Simulation summary

Re₃HSe₄ [C2/m]
functional: r2SCAN+rVV10
volume: 20.4 Å³ per atom

MnZn2Ga2P4 [P2221]
functional: r2SCAN+rVV10
volume: 18.7 Å³ per atom

FeCoCu2Be3 [I4mm]
functional: DFT (r2SCAN)
volume: 9.5 Å³ per atom

CaZr(BO3)2 [R-3]
functional: DFT (r2SCAN)
volume: 11.3 Å³ per atom

Gd₂IrO₅ [P2₁]
functional: DFT (r2SCAN)
volume: 12.7 Å³ per atom

W₂Re₃Os₄B [P6̄m2], spin-restricted
functional: DFT (r2SCAN)
volume: 13.8 Å³ per atom

ScSbF₆ [P2₁]
functional: r2SCAN+rVV10
volume: 15.3 Å³ per atom

Zn4MoN4 [R-3m]
functional: DFT (r2SCAN)
volume: 11.5 Å³ per atom

DyMo₄Fe₈ [I4/mmm]
functional: DFT (r2SCAN)
volume: 14.2 Å³ per atom

Ti₆IrCu [Fm3̄m], spin-restricted
functional: DFT (r2SCAN)
volume: 15.7 Å³ per atom

Au₂ScCrS₄ [C2/c]
functional: DFT (r2SCAN)
volume: 20.9 Å³ per atom

CuCd₄O₅ [P2₁/c]
functional: r2SCAN+U
volume: 12.4 Å³ per atom

LaYH4 [R-3m]
functional: DFT (r2SCAN)
volume: 13.4 Å³ per atom

AgGa₃As₂Se₂ [P4̄m2]
functional: DFT (r2SCAN)
volume: 23.9 Å³ per atom

Ce₂Cl₅F₂ [Cmmm]
functional: r2SCAN+U
volume: 29.9 Å³ per atom

IrO(AsO₄) [Pnna]
functional: r2SCAN+rVV10
volume: 15.6 Å³ per atom

Ta₃Mo₃C [P2₁/m], spin-restricted
functional: DFT (r2SCAN)
volume: 15.3 Å³ per atom

L-SbOF
functional: DFT (r2SCAN)
volume: 17.9 Å³ per atom
experiment: volume 16.62 Å³/atom (diffraction)

SrGa₂GeN₄ [Ama2]
functional: DFT (r2SCAN)
volume: 13.7 Å³ per atom

Ni₂Bi [Pnma]
functional: r2SCAN+rVV10
volume: 15.2 Å³ per atom

K₄MnFe₃O₈ [P4̄]
functional: hybrid DFT (HSE06)
volume: 15.5 Å³ per atom

Ti₄Ru₃Cu₃ [Pm]
functional: DFT (r2SCAN)
volume: 13.7 Å³ per atom

Mg₂VO₃ [P2₁/m]
functional: r2SCAN+U
volume: 9.6 Å³ per atom

NiGaF₅ [C2/c]
functional: r2SCAN+U
volume: 11.7 Å³ per atom